When SnPbSeTe (space group P4/nmm) is calculated with r2SCAN+rVV10, the mass per unit volume is 7.288 g/cm3, the mean nearest-neighbor separation is 3.026 Å, the lattice parameter along the a axis is 4.406 Å, the unit-cell edge length c is 12.50 Å and the average distance between Pb and its 3 nearest neighbours is 3.117 Å.
We ran PBEsol on RhPdCuAl (space group F-43m, No. 216) (at 3 GPa) (remark: without LO-TO splitting) and found that its highest optical phonon frequency at Γ is 299 cm⁻¹.
Experiment gives Bi2Se3 (R-3m) a volume of 28.38 Å³/atom (diffraction). We ran MACE-MPA-0+D3(BJ) (machine-learned potential) on Bi₂Se₃ (space group R-3c, No. 167) and found that its cell volume per atom is 30.6 A^3/atom.
When W₂IrNi (space group Pmm2, No. 25) (+1.5% uniaxial strain along [100]) is calculated with r²SCAN, the calculated band gap is 0.00 eV.
When cubic perovskite SrFeO₃ (-3% biaxial strain in the (110) plane) is calculated with SevenNet-0 (machine-learned potential), the frequency of the lowest Γ-point optical mode (negative values denote imaginary frequencies) is 111.2 cm⁻¹.
When VCu₄ (space group C2/m, No. 12) is calculated with r²SCAN (remark: not the ground state), the formation energy per atom is 0.09 eV atom⁻¹.
When AuAgF₆ (space group R-3, No. 148) is calculated with r²SCAN, the frequency of the lowest Γ-point optical mode (negative values denote imaginary frequencies) is 43.18 cm⁻¹.
When unstrained LiH (Fm-3m) is measured, the volume is 8.45 Å³/atom (diffraction). We ran TPSSh on LiH (space group R3m, No. 160) (-1.5% biaxial strain in the (0001) plane) and found that its cell volume per atom is 7.5 A^3/atom.
When HfTi₂InB (space group P4/mmm, No. 123) is calculated with RPA@r2SCAN, the formation energy per atom is -0.39 eV atom⁻¹.
We ran HSE06+D3 on SiH₃Br (space group Cmc2₁, No. 36) (at 2 GPa) and found that its calculated min. direct gap is 5.986 eV.
We ran EAM (force field) on Pd₅Au (space group P4/mmm, No. 123) (remark: without LO-TO splitting) and found that its highest optical phonon frequency at Γ is 204 cm⁻¹.
When RaPtBr6 (space group R-3m) is calculated with r²SCAN, the mass per unit volume is 5.814 g/cm3, the mean nearest-neighbor separation is 2.610 Å, the lattice parameter along the a axis is 10.24 Å, the unit-cell edge length c is 8.492 Å and the mean distance between the platinum site and the 6 closest atoms is 2.491 Å.
When HfSiP₂ (space group Pm, No. 6) is calculated with r²SCAN, the formation energy per atom is -0.77 eV atom⁻¹.
We ran r²SCAN on Pt2Ge (space group I4/mmm) and found that its calculated band gap is 0.00 eV.
When LuYPd₄Al₂ (space group P-6m2, No. 187) is calculated with PET-OMat-S (machine-learned potential), the frequency of the lowest Γ-point optical mode (negative values denote imaginary frequencies) is 75.07 cm⁻¹.
When Nb₈AsP₇ (space group Cmm2, No. 35) (+0.8% biaxial strain in the (010) plane) is calculated with HSE06, the density of states N(E) averaged over approximately E_F ± 0.4 eV is 0.137 states/eV per atom, the total energy per atom referenced to zero strain is 2.061 meV/atom and the ⟨σ_∥⟩ (tension positive) is 2.558 GPa.
We ran r²SCAN on ZnGdPtGe2 (space group I-4m2) (on the lattice of MgGdPtGe2) and found that its frequency of the lowest Γ-point optical mode (negative values denote imaginary frequencies) is 23.97 cm⁻¹.
When Ga₇P₃N₂Sb₂ (space group R3m, No. 160) is calculated with r²SCAN, the cell volume per atom is 19.8 A^3/atom.
When CaAuAs (space group P-6m2, No. 187) (+4.5% uniaxial strain along [1-100], other dimensions held) is calculated with PET-MAD-S 1.6 (machine-learned potential) (remark: without LO-TO splitting), the highest optical phonon frequency at Γ is 141 cm⁻¹.
When RbKMgGeO₄ (space group I-4, No. 82) is calculated with optPBE-vdW, the elastic stiffness coefficient c33 is 56.23 GPa, the elastic stiffness coefficient c44 is 24.15 GPa, the highest phonon frequency at q = 0 for the cell used in the calculation is 750.1 cm⁻¹, the formation energy referenced to the I-4 phases of K₂MgGeO₄ and Rb₂MgGeO₄ is 11.05 meV/atom, the Voigt-Reuss-Hill Poisson ratio ν_VRH is 0.329 and the longitudinal sound speed in the polycrystalline material is 4.930 km s⁻¹.
We ran r²SCAN on SrLaAu₄ (space group Cmmm, No. 65) and found that its density of states N(E) averaged over approximately E_F ± 0.4 eV is 0.556 states/eV per atom and its highest phonon frequency at q = 0 for the cell used in the calculation is 132.7 cm⁻¹.
When SrSb2SnO6 (space group R3) (+4.5% uniaxial strain along [0001]) is calculated with HSE06, the calculated band gap is 4.37 eV.
When Al₂TaC₃ (space group P-3m1, No. 164) (+2% biaxial strain in the (10-10) plane) is calculated with PBEsol (remark: without LO-TO splitting), the highest optical phonon frequency at Γ is 658 cm⁻¹.
When Ba3La4O9 (space group R32) is calculated with PBEsol, the cell volume per atom is 19.2 A^3/atom.